Calculated properties

With rVV10, we obtain for alpha-thorium dicarbide (C2/c) a lattice constant a of 6.813 Å, a b lattice parameter of 4.282 Å, a c lattice constant of 6.806 Å and a β angle of 103.43 degrees. In experiments on it, a = 6.691, b = 4.231, c = 6.744 Å (monoclinic C2/c, powder, on the paper's own axes).
Calculations on EuPd2Si2 (I4/mmm) with BLYP yield a spin contribution to the Eu magnetic moment of 6.70 μB.
Calculations on periclase (magnesia) with BLYP (remark: without LO-TO splitting) yield a highest-frequency Γ mode without LO–TO splitting of 346 1/cm. In the lab, it shows a highest zone-centre phonon of 396 cm⁻¹ (rocksalt, single crystal, 300 K, infrared spectroscopic ellipsometry).
Calculations on CaZnOS (calcium zinc oxysulfide) (P63mc) (geometry: r2SCAN) with DD-RSH-CAM with spin-orbit coupling yield a theoretical minimum vertical gap between the valence and conduction bands of 4.94 eV. In the lab, CaZnOS (P63mc) shows a band gap of 4.27 eV (powder, diffuse reflectance).
With revTPSS, we obtain for YAg2 (I4/mmm) a volume per atom of 20.7 A^3/atom.
With r2SCAN+D4, we obtain for zircon terbium vanadate (remark: 4f levels left out) a theoretical E_gap of 3.35 eV.
Calculations on B1 strontium telluride with optB88-vdW yield a polycrystalline shear modulus G of 22.1 GPa, a Young's modulus of a randomly oriented polycrystal of 54.8 GPa, a Poisson coefficient ν in the isotropic approximation of 0.241, an elastic stiffness coefficient c11 of 85.4 GPa, an elastic stiffness coefficient c12 of 10.3 GPa and an elastic stiffness coefficient c13 of 10.3 GPa.
Calculations on CoNb2O6 (cobalt niobate) (Pbcn) with HSEsol yield a formation energy of -2.56 eV atom⁻¹.
Calculations on rock-salt AgF (Fm-3m) with SCAN yield a volume per atom of 14.8 A^3/atom. Measurements on it find a volume of 14.89 Å³/atom (diffraction).
Calculations on skutterudite rhodium triantimonide with r2SCAN yield a cohesive energy per atom of 3.71 eV atom⁻¹.
With MS2, we obtain for B2 LaMg (Pm-3m) a lattice constant a of 3.935 Å. As measured, LaMg (Pm-3m) has a = 3.98 Å (B2).
Calculations on perovskite rubidium manganese trifluoride with HSE06 yield a formation energy of -2.94 eV atom⁻¹.
Calculations on Ca3Al2Si3O12 garnet with optB88-vdW yield an elastic stiffness coefficient c33 of 308 GPa, an elastic stiffness coefficient c44 of 98.0 GPa and an elastic stiffness coefficient c66 of 98.0 GPa. Experimentally, Ca3Al2Si3O12 (Ia-3d) has a C44 of 104.6 GPa (grossular, garnet, single crystal, 298 K, 99 mol% grossular).
With SCAN, we obtain for ZnSeO3 (Pbca) a lattice constant a of 6.204 Å, a b lattice parameter of 11.966 Å and a c lattice constant of 7.199 Å. As measured, it has a = 6.225, b = 11.976, c = 7.188 Å (diffraction, on the paper's own axes).
Calculations on MnV2O4 (Fd-3m) with HSEsol yield a lattice constant a of 8.430 Å. In the lab, it shows a = 8.521 Å (powder XRD).
Calculations on RbInS2 (C2/c) with r2SCAN0 yield a theoretical minimum vertical gap between the valence and conduction bands of 4.27 eV.